Calculated properties

Crystal & Symmetry & System & observed & Method & V/N [Å³/atom] \\
\hline
ScGaO3 & P63/mmc & +2% uniaxial strain along [0001] & - & MACE-MPA-0 (machine-learned potential) & 11.5 \\
Ag2Mg2CO & R3m & - & - & PBEsol & 14.8 \\
HfTaO4 & R-3m & -0.5% uniaxial strain along [0001] & - & PBEsol & 10.4 \\
bct Sn & I4/mmm & - & volume = 29.51 Å³/atom (diffraction) & r2SCAN & 27.1 \\
Mg2ZnO3 & C2/m & -1% biaxial strain in the (010) plane & - & rigid-ion Morse (force field) & 9.2 \\
CoNiCu2 & Pmm2 & +1% uniaxial strain along [100] & - & MACE-MPA-0 (machine-learned potential) & 11.4 \\
Cu2TlSe2 & I4/mmm & -2.4% biaxial strain in the (100) plane & - & PET-MAD-S 1.6 (machine-learned potential) & 20.6 \\
zinc-blende GaN & F-43m & - & GaN (P63mc): volume = 11.52 Å³/atom (diffraction) & LAK & 11.8 \\
niobium diselenide & P63/mmc & - & volume = 21.44 Å³/atom (diffraction) & LDA & 20.3 \\
TaSiC2 & P63mc & at 6 GPa & - & PET-OMAD-S (machine-learned potential) & 11.9 \\
Al5P4As & I-4 & -1.2% uniaxial strain along [001] & - & r2SCAN & 20.8 \\
Nb2O5 & Pmm2 & +1% biaxial strain in the (010) plane & unstrained Nb2O5 (C2/c): volume = 11.91 Å³/atom (diffraction) & SevenNet-0 (machine-learned potential) & 13.2 \\
ordered Si0.125Ge0.875 & P-43m & -0.8% biaxial strain in the (111) plane & - & LDA & 21.2 \\
LuV3O9 & P21/m & - & - & PBE+U & 10.9 \\
NbMoN2 & P-3m1 & P-3m1 order with 62% unlike pairs & - & PET-OMAD-S (machine-learned potential) & 10.2 \\
ordered Mo0.5W0.5 & P4/mmm & - & - & r²SCAN+rVV10 & 16.1 \\
HfGeSi2O8 & P3m1 & - & - & r2SCAN & 20.5 \\
Ga3AlIn2N6 & P31m & +3% uniaxial strain along [1-100] & - & r2SCAN & 12.7 \\
In2Al2As2SbP & Pm & -1% biaxial strain in the (100) plane & - & PET-OMAD-S+D3(BJ) (machine-learned potential) & 25.2 \\
Mo3TiN4 & R-3m & - & - & LDA & 9.6 \\
CuAu-ordered Ga0.5Al0.5As & P-4m2 & +3% uniaxial strain along [100] & - & LDA & 22.5 \\
Ti3MoSi2C6 & C2 & +2% biaxial strain in the (001) plane & - & SevenNet-0 (machine-learned potential) & 12.3 \\
rock salt silver bromide & Fm-3m & - & volume = 24.04 Å³/atom (diffraction) & PET-OMAD-S (machine-learned potential) & 22.9 \\
paraelectric lead bismuth niobate & - & at 4 GPa & PbBi2Nb2O9 (I4/mmm) at ambient pressure: volume = 13.78 Å³/atom (diffraction) & PET-OMAD-S+D3(BJ) (machine-learned potential) & 12.7 \\